Ga<sub>4</sub>P<sub>2</sub>AsSb (space group Cm) by PBE+D3(BJ) (remark: doubtful: it includes the strain energy of another functional's geometry) -> formation enthalpy -0.3 eV atom⁻¹
LuTaO4 (space group R-3m) by PBE -> lowest zone-centre optic mode frequency (negative when imaginary) -66.55 cm⁻¹
BiSb<sub>3</sub>Te<sub>6</sub>, isolated sheet by PW91 (remark: doubtful: it includes the strain energy of another functional's geometry) -> formation enthalpy -0.1 eV atom⁻¹
LaBiAl<sub>2</sub>O<sub>6</sub> (space group P4<sub>2</sub>/mcm), -2% biaxial strain in the (001) plane by r2SCAN -> calculated minimum vertical band gap 3.438 eV
Ni3Sb (space group Pmmn), -1% uniaxial strain along [001] by PBE -> unit-cell parameter a 4.294 Å, unit-cell edge length b 5.359 Å, unit-cell parameter c 4.499 Å, crystallographic density D<sub>x</sub> 9.555 g cm⁻³, mean NN distance 2.578 Å, distance from nickel to the closest atom in its first coordination shell 2.572 Å [observed: Ni3Sb (Pmmn): a = 4.301, b = 5.35, c = 4.526 Å (diffraction, on the paper's own axes)]
WMoN<sub>2</sub> (space group P3m1), P3m1 order with 6% unlike pairs by PBE -> formation enthalpy -0.3 eV atom⁻¹
CoAg3Cu2 (space group P4mm), at 4.5 GPa by EAM (force field) -> V/N 14 Å³ per atom
MoReS<sub>4</sub> (space group P-6m2), at 2 GPa by rev-vdW-DF2 -> volume change -4.024 %
HfGeO<sub>4</sub> (hafnium germanate) (space group I4<sub>1</sub>/a) by PBE -> formation enthalpy -2.6 eV atom⁻¹
Ag<sub>2</sub>As<sub>2</sub>S<sub>3</sub>Te<sub>3</sub> (space group Cm) by MACE-MPA-0 (machine-learned potential) (remark: without LO-TO splitting) -> highest optical phonon frequency at Γ 336 cm⁻¹
wurtzite indium phosphide by PBE -> V/N 27 Å³ per atom [observed: InP (F-43m): volume = 25.03 Å³/atom (diffraction)]
GeSi<sub>3</sub> (space group P3m1) by PBEsol -> calculated E<sub>g</sub> 0.4 eV
KF (space group Fm-3m), at 5 GPa by r2SCAN -> electron effective mass 0.53 mₑ
Pb<sub>2</sub>CGe (space group P3m1) by LDA+SOC -> mean density of states in a window of roughly ±0.2 eV centred on E<sub>F</sub> 0.382 states/eV per atom
MgZn<sub>3</sub>O<sub>4</sub> (space group Cm), +1.5% biaxial strain in the (001) plane by PBEsol -> directional harmonic mean hole mass ⟨1/m<sub>h</sub>*⟩⁻¹ 0.596 mₑ
B<sub>2</sub>NP (space group P-6m2), at 1 GPa by GFN1-xTB (tight binding) -> lowest zone-centre optic mode frequency (negative when imaginary) -478.2 cm⁻¹
Zr<sub>3</sub>NbO<sub>8</sub> (space group Pmm2) by LDA -> formation enthalpy -3.6 eV atom⁻¹
VIrSi (space group F-43m) by rSCAN -> V/N 16 Å³ per atom
BiTaO4 (space group I41/amd) by PBE -> formation enthalpy -2.1 eV atom⁻¹
Al<sub>2</sub>NAs (space group P-4m2) by SCAN -> V/N 16 Å³ per atom
In<sub>3</sub>P<sub>2</sub>As (space group C222<sub>1</sub>) by PET-OMat-S (machine-learned potential) -> formation enthalpy -0.2 eV atom⁻¹
In<sub>3</sub>AlAs<sub>4</sub> (space group Pmm2) by PBEsol (remark: doubtful: the gap is so narrow that the bands may be crossed or inverted) -> calculated E<sub>g</sub> 0.1 eV
FeCl<sub>2</sub> (ferrous chloride), isolated sheet by r2SCAN -> work function φ 5.4 eV
Tb<sub>2</sub>Ni<sub>3</sub>Zn<sub>4</sub>Ga<sub>5</sub> (space group Cmcm) by PBE (remark: 4f levels left out) -> calculated lowest unoccupied minus highest occupied band energy on the Brillouin-zone sampling grid (can exceed the band gap, 0 if smaller than 0.1 eV) 0.00 eV